First-principles data

formula & space group & case & experiment & theory & remark & result \\
\hline
C$_7$Ge & P$\bar{4}$3m, cubic & biaxially strained by +1% in the (001) plane & - & DFT (PBEsol) & - & hole mass (harmonic mean over directions) 0.338 m_e; energy relative to the unstrained cell 3.331 meV/atom; mean in-plane stress, positive in tension 7.565 GPa \\
CGeSi$_2$ & P3m1, trigonal & +2.25% strain along [1$\bar{1}$00], no Poisson relaxation & - & rev-vdW-DF2 & - & calculated band gap 0.0 eV \\
TiB2 & P6/mmm & on the lattice of HfB2 & - & DFT (PBEsol) & - & mean distance to the nearest neighbour 2.037 Å; mean distance from the Ti site to its 12 nearest neighbours 2.499 Å \\
RhW & Pm$\bar{3}$m, cubic & - & RhW (phase not stated): band gap 0 eV (a metal, no gap) & rev-vdW-DF2 & - & calculated band gap 0.0 eV \\
Co$_2$FeGa & Cmmm, orthorhombic & biaxially strained by +1% in the (001) plane & unstrained Co2FeGa (Fm-3m): volume 11.80 Å³/atom (diffraction) & SevenNet-0 (machine-learned potential) & - & volume 12 Å³/atom \\
Co$_3$Cu$_3$Sn$_2$ & Pmm2, orthorhombic & - & - & SevenNet-0 (machine-learned potential) & - & lowest optical phonon at the zone centre (negative if imaginary) 82.67 cm⁻¹ \\
GaInO$_3$ & R3c, rhombohedral & uniaxially strained by +3% along [0001] & unstrained GaInO3 (P63/mmc): volume 11.42 Å³/atom (diffraction) & MACE-MPA-0 (machine-learned potential) & - & volume 12 Å³/atom \\
cinnabar-type HgSe & - & biaxially strained by +0.5% in the (0001) plane & unstrained HgSe (F-43m): band gap 0.0 eV (zero-gap material) & PBE0@PBE & - & calculated band gap 1.7 eV \\
HfSe$_2$ & - & 2D sheet, uniaxially strained in-plane by +2.4%, normal to a shortest lattice vector, remaining dimensions unchanged & - & DFT (PBEsol) & - & energy relative to the unstrained cell 4.825 meV/atom; uniaxial stress, positive in tension 1.659 N/m \\
Br$_2$GeLa$_2$ & - & 2D sheet, both in-plane lattice constants changed by +2.4% & - & HSE06@PBE & - & electron affinity 3.9 eV \\
NiPtSi$_2$ & Pmn2$_1$, orthorhombic & uniaxially strained by +1.5% along [010] & - & DFT (PBE) & - & lattice constant a 3.476 Å; lattice constant b 5.491 Å; lattice constant c 5.848 Å; density 9.222 g/cm³; mean distance to the nearest neighbour 2.369 Å; shortest distance from Ni to its first shell of neighbours 2.367 Å \\
MgCu2-type Al$_2$Sr & Fd$\bar{3}$m, cubic & - & - & MACE-MPA-0 (machine-learned potential) & - & bulk modulus 47 GPa \\
Ge$_3$N$_8$Si$_3$ & P$\bar{6}$, hexagonal & biaxially strained by -1.5% in the (0001) plane & - & DFT (PBEsol) & doubtful & hole mass (harmonic mean over directions) 1.379 m_e; energy relative to the unstrained cell 8.178 meV/atom \\
GaN$_3$Sc$_2$ & P$\bar{3}$m1, trigonal & - & - & DFT (PBE) & - & elastic constant C33 410.1 GPa; elastic constant C44 85.97 GPa; Poisson's ratio (Hill average) 0.280; longitudinal speed of sound in a polycrystal 8.154 km/s; transverse speed of sound in a polycrystal 4.506 km/s; elastic Debye temperature 674.4 K \\
beta-HgS & F-43m & on the lattice of CdS & HgS (F-43m): highest zone-centre phonon 177 cm⁻¹ (film, optical spectra) & BLYP & without LO-TO splitting & highest zone-center phonon 154 cm-1 \\
alpha-AgF$_2$ & - & - & - & rev-vdW-DF2 & - & density of states within about 0.4 eV of the Fermi level 0.603 states/eV per atom \\
Ba$_3$NP & Pm$\bar{3}$m, cubic & - & - & MACE-MPA-0 (machine-learned potential) & - & shear modulus (Hill average) 20.40 GPa; Young's modulus (Hill average) 51.74 GPa; elastic constant C11 72.57 GPa; elastic constant C12 19.43 GPa; elastic constant C44 17.09 GPa; Poisson's ratio (Hill average) 0.268 \\
MoS$_2$Te$_2$W & Cm, monoclinic & biaxially strained by +0.75% in the (100) plane & - & DFT (r2SCAN) & - & electron effective mass 0.56 m_e \\
S$_5$Sc$_2$Zn$_2$ & P$\bar{3}$m1, trigonal & - & - & PET-OMat-S+D3(BJ) (machine-learned potential) & - & bulk modulus 55 GPa \\
LiPt & P2$_1$3, cubic & - & - & PET-MAD-S 1.6 (machine-learned potential) & - & formation energy -0.4 eV/atom \\
cooperite (PtS) & - & +1.5% biaxial (100) strain at constant perpendicular cell length & - & PET-OMAD-S (machine-learned potential) & - & energy relative to the unstrained cell 8.527 meV/atom; mean in-plane stress, positive in tension 4.669 GPa \\
GaSe & - & 2D sheet, both in-plane lattice constants changed by +0.75% & - & SCAN & - & electron affinity 3.8 eV \\
S$_4$SnW & Imma, orthorhombic & - & - & DFT (LDA) & - & calculated band gap 0.0 eV \\
AgCu$_4$Ir & Pm, monoclinic & - & - & DFT (PBE) & - & volume 13 Å³/atom \\
rock salt NZr & Fm$\bar{3}$m, cubic & - & volume 11.99 Å³/atom (diffraction) & vdW-DF-cx & - & volume 12 Å³/atom \\
MgZnO2 & R-3m & - & - & MACE-MPA-0+D3(BJ) (machine-learned potential) & - & volume 10 Å³/atom \\
AlB$_2$Ga$_3$N$_6$ & P3m1, trigonal & - & - & rev-vdW-DF2 & - & lattice constant a 2.941 Å; lattice constant c 15.60 Å; density 4.858 g/cm³; mean distance to the nearest neighbour 1.802 Å \\
Cu$_2$GaO$_4$Sc & P$\bar{3}$m1, trigonal & - & - & DFT (PBE) & without LO-TO splitting & highest zone-center phonon 713 cm-1 \\
Al2ZrO5 & Cmcm & +3% biaxial strain in the (001) plane & - & LAK & - & electron effective mass 1.46 m_e \\
AlAs$_6$In$_5$ & Cm, monoclinic & uniaxially strained by +1% along [010] & - & DFT (PBEsol) & - & lattice constant a 7.327 Å; lattice constant b 12.87 Å; lattice constant c 7.335 Å; density 5.338 g/cm³; mean distance to the nearest neighbour 2.560 Å; shortest distance from In to its first shell of neighbours 2.611 Å \\
GeH & P-3m1 & on the lattice of SiH & - & rev-vdW-DF2 & - & elastic constant C44 9.50 GPa \\
calcite BLuO$_3$ & - & - & - & HSE06@PBE & - & calculated band gap 7.1 eV \\